{"formula": "BeCuP", "sg": "#166", "xc": "PBEsol", "frequency of the lowest Γ-point optical mode (negative values denote imaginary frequencies) [1/cm]": 78.81, "phonon thermal conductivity perpendicular to the c-axis at 300 K [W/mK]": 6.021}
{"formula": "MgSc3C", "sg": "#221", "xc": "r2SCAN", "polycrystalline Poisson's ratio ν (Hill average)": 0.252, "longitudinal sound speed in the polycrystalline material [km s⁻¹]": 7.423, "speed of sound (shear waves, polycrystal) [km s⁻¹]": 4.277, "elastic Debye temperature θ_D [K]": 523.7}
{"formula": "Pb7S5SeTe", "sg": "#160", "xc": "HSE06", "calculated minimum direct band gap [eV]": 0.848, "hole effective mass (harmonic mean over directions) [m0]": 0.153}
{"formula": "Cu2ZnGeTe4", "sg": "#82", "case": "-1.5% equibiaxial strain in (001), other strain components zero", "xc": "r2SCAN", "frequency of the lowest Γ-point optical mode (negative values denote imaginary frequencies) [1/cm]": 54.27}
{"formula": "RbKNb2O6", "sg": "#160", "xc": "AM05", "average ε_∞": 5.311, "n_avg (long-wavelength limit, mean over directions)": 2.304, "birefringence n_∥ − n_⊥ relative to the optic axis": -0.138}
{"formula": "ZnCu4S4Te", "sg": "#82", "xc": "mBEEF", "calculated E_g [eV]": 0.00}
{"formula": "Be2Zn3CdSe2Te4", "sg": "#5", "case": "uniaxially strained by -2% along [100]", "xc": "PBEsol0", "calculated minimum direct band gap [eV]": 2.621}
{"formula": "Zn4S2SeTe", "sg": "#6", "case": "uniaxial ε_[100] = +1.6%, ε_⊥ = 0", "xc": "r2SCAN", "average distance from each atom to its closest neighbor [Å]": 2.404, "minimum first-shell coordination distance d_min of Te [Å]": 2.587, "longest center-to-vertex distance in the Te coordination polyhedron [Å]": 2.637}
{"formula": "Ba4Cd2BiAsSb2", "sg": "#6", "xc": "AM05", "remark": "doubtful: it includes the strain energy of another functional's geometry", "formation energy per atom [eV/atom]": -0.80}
{"formula": "ordered NaBr0.75I0.25", "sg": "#121", "xc": "r2SCAN", "static dielectric constant κ": 3.8}
{"formula": "LaCd5", "sg": "#191", "case": "in the LaAg5 lattice", "xc": "PBEsol", "calculated E_g [eV]": 0.00}
{"formula": "FrRb2Ag3As2", "sg": "#166", "case": "in the FrRb2Ag3P2 lattice", "xc": "r2SCAN", "calculated E_g [eV]": 1.50}
{"formula": "LaGdCo6B4", "sg": "#191", "xc": "r2SCAN", "remark": "doubtful", "bulk modulus [GPa]": 205}
{"formula": "Hg6S5Se", "sg": "R3m", "xc": "Stillinger-Weber (force field)", "G_VRH [GPa]": 23.17, "modulus of elasticity (Hill average) [GPa]": 62.17, "elastic tensor component C11 [GPa]": 98.33, "elastic tensor component C12 [GPa]": 51.44, "elastic tensor component C13 [GPa]": 46.57, "elastic tensor component C33 [GPa]": 102.7}
{"formula": "bct Si", "sg": "#139", "case": "under 4 GPa pressure", "xc": "SCC-DFTB (tight binding)", "volume [Å3/atom]": 20.7, "measured": "Si (Fd-3m) at ambient pressure: volume = 20.02 Å³/atom (diffraction)"}
{"formula": "BaCO3", "sg": "#160", "case": "-1% (0001) biaxial strain", "xc": "PBEsol", "volume [Å3/atom]": 14.7, "measured": "unstrained BaCO3 (Pnma): volume = 15.22 Å³/atom (diffraction)"}
{"formula": "In6BiSbTe4", "sg": "#12", "xc": "PET-OMAD-S (machine-learned potential)", "bulk modulus [GPa]": 46}
{"formula": "Ag5Al3", "sg": "#123", "xc": "MS-B86bl", "volume [Å3/atom]": 16.3}
{"formula": "Al2SiTe", "sg": "I-42d", "xc": "HSE06", "calculated E_g [eV]": 1.61}
{"formula": "CoC2N2S2", "sg": "#12", "xc": "rVV10", "remark": "doubtful; without LO-TO splitting", "highest phonon wavenumber at q = 0 (without LO–TO splitting) [1/cm]": 2112}
{"formula": "rock-salt MgSe", "xc": "PBEsol", "volume [Å3/atom]": 20.2}
{"formula": "MnFe2Al3", "sg": "Cmmm", "case": "on the lattice of MnFe2Ga3", "xc": "r2SCAN", "average distance from each atom to its closest neighbor [Å]": 2.633, "average distance from the Al site to its 12 nearest neighbors [Å]": 2.655}
{"formula": "Y3AuZn2", "sg": "#164", "xc": "HSE06", "formation energy per atom [eV/atom]": -0.57}
{"formula": "wurtzite CdS", "case": "uniaxially strained by +1% along [0001]", "xc": "r2SCAN+D3(BJ)-ATM", "remark": "without LO-TO splitting", "highest phonon wavenumber at q = 0 (without LO–TO splitting) [1/cm]": 299, "measured": "CdS (F-43m): highest zone-centre phonon = 246 cm⁻¹ (film, 4.1 nm, 100 K, in situ resonant Raman)"}